Computed values

According to HSE06, Ti₃TaRu₄ (P4/mmm) (remark: doubtful: it includes the strain energy of another functional's geometry) has a formation energy from the elements of -0.89 eV per atom.

At the PBEsol level, a neutral La monovacancy in CaMgLaAg (P4mm) (32 atoms/cell) shows an average nearest-neighbor outward relaxation at the defect site of -0.115 Å and a max. displacement of host atoms of 1.648 Å.

According to HSE06, the (010) face of BiGaO₃ (Pmc2₁) (t_film = 5.9 Å) has an electron affinity χ of 3.22 eV.

At the HSE06 level, In₃Se (R3̄m) shows a DOS within ~0.4 eV of EF of 0.336 states/eV per atom.

At the PBEsol+DMFT level, CoPd (Pmma) shows a largest persistent d-electron local moment in the paramagnet of 1.663 μB, a maximum short-time (τ = 0) d-shell moment of 1.905 μB and a quasiparticle mass renormalization of 4.915.

At the PBEsol level, a neutral H interstitial in TiSiC2 (P-4m2) (32-atom cell, from the pure elements) shows a defect formation enthalpy ΔHf of 0.39 eV.

At the SevenNet-0 (machine-learned potential) level, the (101̄0) face of Hf₃Pd₂In₃ (P6̄2m) (t_film = 6.4 Å) shows a specific surface energy of 1.60 J/m^2.

According to PBEsol, the (010) face of GeSi₃C₃Sn (Amm2) (t_film = 6.9 Å) has a calculated band gap Eg of 0.00 eV.

According to r2SCAN, S replacing Ni (site 1 of 2) in SrNi₄O₈ (R3̄m) (1 out of 8) has a DOS within ~0.4 eV of EF of 0.288 states/eV per atom, a DOS spin polarization near EF of 32.49 %, a total spin moment ms of the cell of 5.762 μB and a largest local spin magnetic moment μ_spin of 1.698 μB.

At the r2SCAN level, NaBa2RuO6 (Fm-3m) shows a total magnetic moment per atom of 0.10 μB per atom.

At the r2SCAN level, a neutral Au interstitial in MgAu₆In (P6̄m2) (24 atoms/cell) shows a DOS within ~0.4 eV of EF of 0.278 states/eV per atom.

According to HSEsol, the (001) face of stishovite (SiO₂) (P4₂/mnm) (t_film = 9.4 Å) has a calculated lowest direct bandgap of 4.450 eV. In the lab, bulk SiO2 (P42/mnm) shows an optical gap of 8.75 eV (single crystal, 290 K, optical absorption threshold).

At the MACE-MPA-0 (machine-learned potential) level, a neutral B monovacancy (site 3 of 3) in HfFeB₄ (Cmmm) (24-atom supercell, referenced to the pure elements) shows a defect formation enthalpy ΔHf of 1.62 eV.

According to LDA, Ir₂CuZn (P4mm) has a DOS within ~0.2 eV of EF of 0.758 states/eV per atom and a mean carrier speed at the Fermi energy of 3.553 10⁵ m/s.

According to r²SCAN+SOC, Pd₃PtAu₂Zn₂ (I4mm) has a DOS within ~0.4 eV of EF of 0.302 states/eV per atom.

At the r2SCAN level, the (100) face of HfNb₄N₅ (I4/m) (t_film = 3.5 Å) shows a specific surface energy of 1.73 J/m^2.

According to HSEsol, the (101̄0) face of Fe₃Al₂Ge (P6₃/mmc) (t_film = 12.6 Å) has an electron work function of 4.37 eV.

According to r²SCAN+D3(BJ), AgCd₂AlS₄ (Ama2) has a reciprocal of the direction-averaged inverse hole effective mass of 0.498 m₀.

According to optB88-vdW, HfZrSn (Pnma) has a DOS within ~0.4 eV of EF of 0.811 states/eV per atom.

According to PBEsol, a (112̄0) surface slab of CaZrP₂ (roughly 9 angstroms thick, using the ordered phase's crystallographic axes) has a unit-cell parameter a of 6.546 Å, a length of lattice vector b of 7.081 Å, an avg. NN distance rNN of 2.609 Å and a thickness t measured between outermost atomic centres of 7.835 Å.

According to MS-B86bl, the (110) face of PtPS (P2₁3) (t_film = 8.2 Å) has an electron work function of 5.09 eV.

At the HSE06 level, the (10-10) surface of VAl5 (P6322) (4.2 Å film) shows a DOS within ~0.2 eV of EF of 0.345 states/eV per atom and a largest local spin magnetic moment μ_spin of 2.552 μB.

At the PBEsol level, the (001) surface of YNiGa2 (Cmcm) (6.6 Å film) shows an electron work function of 4.04 eV.

According to r²SCAN+rVV10, Mg replacing In in Ag₅In (R3m) (1 out of 4) (remark: doubtful) has a ΔE_sub of -0.59 eV.